Calculated properties

Q: What does r2SCAN give for a substitutional Sc impurity at the Hf site (Sc_Hf) in MgHfFe4 intermetallic (F-43m) (1 out of 4)?
A: The length of lattice vector a is 7.000 angstrom, the doped-site bond distance d_avg, averaged over the 16 nearest neighbours is 2.945 angstrom and the atomic volume change ΔΩ/Ω0 is 0.842 %.

Task: estimate the r2SCAN result for the scandium iridium boride Sc2Ir5B4 (Fmmm).
Answer: length of lattice vector a 5.410 angstrom, b-axis lattice constant 9.437 angstrom and unit-cell edge length c 11.31 angstrom

Task: estimate the r2SCAN result for Pb3O4 (trilead tetraoxide) (P42/mbc).
Answer: length of lattice vector a 8.902 angstrom and unit-cell edge length c 6.646 angstrom
Experimentally, it has a = 8.815, c = 6.566 Å (minium).

Task: estimate the r2SCAN result for RhCo2Pt intermetallic (P4/mmm).
Answer: length of lattice vector a 3.781 angstrom and unit-cell edge length c 3.651 angstrom

Q: What does r2SCAN give for Pt substituting for Ni in Ni3Ga7 (Im-3m) (1 in 12)?
A: The length of lattice vector a is 8.398 angstrom, the doped-site bond distance d_avg, averaged over the 9 nearest neighbours is 2.568 angstrom and the atomic volume change ΔΩ/Ω0 is 1.409 %.

Q: What does r2SCAN give for the hafnium titanium carbide Hf2Ti6C5 (Cm)?
A: The length of lattice vector a is 10.78 angstrom, the b-axis lattice constant is 6.207 angstrom and the unit-cell edge length c is 6.175 angstrom.

Task: estimate the r2SCAN result for a substitutional Au impurity at the Cu site (Au_Cu) in stannite-type copper cadmium tin selenide (1 out of 10).
Answer: length of lattice vector a 5.876 angstrom, unit-cell edge length c 11.51 angstrom, doped-site bond distance d_avg, averaged over the 4 nearest neighbours 2.602 angstrom and atomic volume change ΔΩ/Ω0 1.142 %

Task: estimate the r2SCAN result for Zn substituting for Fe in FeCoPdNi (P4mm) (1 in 8).
Answer: length of lattice vector a 2.607 angstrom, unit-cell edge length c 7.219 angstrom, doped-site bond distance d_avg, averaged over the 12 nearest neighbours 2.623 angstrom and atomic volume change ΔΩ/Ω0 0.681 %

Q: What does HSE06 give for BaAl2Se2Te2 (Cccm)?
A: The length of lattice vector a is 6.509 angstrom, the b-axis lattice constant is 11.82 angstrom, the unit-cell edge length c is 11.97 angstrom, the density is 4.361 g/cm³, the mean NN distance is 2.621 angstrom and the mean interatomic distance between barium and its 8 nearest neighbouring atoms is 3.544 angstrom.

Q: What does r2SCAN give for Pd2Cu13 (P-1)?
A: The length of lattice vector a is 5.696 angstrom, the b-axis lattice constant is 5.790 angstrom and the unit-cell edge length c is 6.283 angstrom.

Task: estimate the PBEsol result for As substituting for O in NiRh2O4 (I41/amd) (1 in 16).
Answer: length of lattice vector a 6.036 angstrom, unit-cell edge length c 8.533 angstrom, doped-site bond distance d_avg, averaged over the 4 nearest neighbours 2.273 angstrom and atomic volume change ΔΩ/Ω0 4.089 %

Q: What does HSE06+D3 give for Sn2SSe3 (Cm)?
A: The length of lattice vector a is 25.98 angstrom, the b-axis lattice constant is 3.775 angstrom, the unit-cell edge length c is 6.526 angstrom, the density is 5.426 g/cm³, the mean NN distance is 2.635 angstrom and the conventional unit cell angle β is 104.4 °.

Q: What does PBEsol give for Zr2CoZn intermetallic (P4/mmm)?
A: The length of lattice vector a is 3.216 angstrom and the unit-cell edge length c is 6.469 angstrom.

Q: What does r2SCAN give for a substitutional K impurity at the Sr site (K_Sr) in perovskite strontium hafnium sulfide (Pnma) (1 out of 8)?
A: The length of lattice vector a is 7.091 angstrom, the b-axis lattice constant is 9.766 angstrom, the unit-cell edge length c is 6.740 angstrom, the doped-site bond distance d_avg, averaged over the 8 nearest neighbours is 3.219 angstrom and the atomic volume change ΔΩ/Ω0 is 0.204 %.

Task: estimate the HSE06 result for Y2O2Se (yttrium oxyselenide) (I4/mmm).
Answer: length of lattice vector a 3.813 angstrom, unit-cell edge length c 12.07 angstrom, density 5.462 g/cm³, mean NN distance 2.427 angstrom and mean interatomic distance between yttrium and its 4 nearest neighbouring atoms 2.209 angstrom

Q: What does r2SCAN give for Al substituting for Sn in Mn3SnGe2 (P6/mmm) (1 in 6)?
A: The length of lattice vector a is 5.261 angstrom, the unit-cell edge length c is 4.017 angstrom, the doped-site bond distance d_avg, averaged over the 6 nearest neighbours is 2.591 angstrom and the atomic volume change ΔΩ/Ω0 is -0.634 %.

Task: estimate the r2SCAN result for Ba3Zn2Sn2 intermetallic (C2/m).
Answer: length of lattice vector a 12.63 angstrom, b-axis lattice constant 5.092 angstrom and unit-cell edge length c 8.254 angstrom

Task: estimate the r2SCAN result for Hf4BN3 (Pm-3m).
Answer: length of lattice vector a 4.591 angstrom

Q: What does PBEsol give for a substitutional Ir impurity at the Fe site (Ir_Fe) (8-fold site) in xifengite (Fe5Si3) (1 out of 20)?
A: The length of lattice vector a is 6.637 angstrom, the unit-cell edge length c is 4.685 angstrom, the doped-site bond distance d_avg, averaged over the 8 nearest neighbours is 2.423 angstrom and the atomic volume change ΔΩ/Ω0 is 2.180 %.

Q: What does r²SCAN+D3(BJ) give for PtNb2S4Se2 (C2/m)?
A: The length of lattice vector a is 12.17 angstrom, the b-axis lattice constant is 3.308 angstrom, the unit-cell edge length c is 9.936 angstrom, the density is 6.111 g/cm³, the mean NN distance is 2.424 angstrom and the conventional unit cell angle β is 115.0 °.

Q: What does r2SCAN give for a substitutional Pb impurity at the In site (Pb_In) in silver indium hafnium sulfide AgInHfS4 (Imma) (1 out of 4)?
A: The length of lattice vector a is 7.496 angstrom, the b-axis lattice constant is 7.687 angstrom, the unit-cell edge length c is 11.10 angstrom, the doped-site bond distance d_avg, averaged over the 6 nearest neighbours is 2.805 angstrom and the atomic volume change ΔΩ/Ω0 is 1.567 %.

Q: What does r2SCAN give for CaZr2TeO8 (Cmmm)?
A: The length of lattice vector a is 6.759 angstrom, the b-axis lattice constant is 6.889 angstrom and the unit-cell edge length c is 6.605 angstrom.

Task: estimate the r2SCAN result for MgSc2Co intermetallic (P4/mmm).
Answer: length of lattice vector a 3.193 angstrom and unit-cell edge length c 7.760 angstrom

Task: estimate the rev-vdW-DF2 result for La2GeBr2 (C2/m).
Answer: length of lattice vector a 7.600 angstrom, b-axis lattice constant 4.397 angstrom, unit-cell edge length c 10.24 angstrom, density 5.106 g/cm³, mean NN distance 3.069 angstrom and mean interatomic distance between germanium and its 6 nearest neighbouring atoms 3.056 angstrom

Task: estimate the PBEsol result for Mn6CoPt intermetallic (P4/mmm) (remark: doubtful).
Answer: length of lattice vector a 3.578 angstrom and unit-cell edge length c 7.089 angstrom

Q: What does HSE06 give for Ca2CrNbO6 (P21/c) (remark: not the ground state)?
A: The length of lattice vector a is 5.396 angstrom, the b-axis lattice constant is 5.502 angstrom, the unit-cell edge length c is 9.378 angstrom, the density is 4.672 g/cm³, the mean NN distance is 2.047 angstrom and the conventional unit cell angle β is 125.0 °.
In the lab, Ca2CrNbO6 (P21/c) shows a = 5.42, b = 5.491 Å (powder, Rietveld refinement, on the paper's own axes).

Q: What does r2SCAN give for the palladium nickel silicide PdNi2Si3 (P4mm)?
A: The length of lattice vector a is 3.200 angstrom and the unit-cell edge length c is 14.46 angstrom.

Q: What does r2SCAN give for CaSn2 intermetallic (R-3m)?
A: The length of lattice vector a is 4.486 angstrom and the unit-cell edge length c is 31.84 angstrom.

Task: estimate the PBEsol result for a substitutional S impurity at the O site (S_O) (4-fold site) in KNaGdTaO5 (P4/nmm) (1 out of 20).
Answer: length of lattice vector a 5.708 angstrom, unit-cell edge length c 8.291 angstrom, average distance from the dopant atom to the nearest neighboring atom 2.379 angstrom and atomic volume change ΔΩ/Ω0 3.317 %

Q: What does r2SCAN give for a substitutional Cu impurity at the Cd site (Cu_Cd) (site 2 of 2) in ordered Cd0.5Zn0.5O (Cm) (dopant: Cu, 25%)?
A: The length of lattice vector a is 11.02 angstrom, the b-axis lattice constant is 3.285 angstrom, the unit-cell edge length c is 5.949 angstrom, the doped-site bond distance d_avg, averaged over the 4 nearest neighbours is 1.996 angstrom and the atomic volume change ΔΩ/Ω0 is -4.817 %.

Task: estimate the r2SCAN result for Mg3Y3PtCuAl (P3).
Answer: length of lattice vector a 7.755 angstrom and unit-cell edge length c 3.845 angstrom

Q: What does r2SCAN give for a substitutional Pb impurity at the Pd site (Pb_Pd) in palladium nickel germanide PdNiGe (P4/nmm) (1 out of 8)?
A: The length of lattice vector a is 3.717 angstrom, the unit-cell edge length c is 6.169 angstrom, the doped-site bond distance d_avg, averaged over the 13 nearest neighbours is 2.985 angstrom and the atomic volume change ΔΩ/Ω0 is 5.278 %.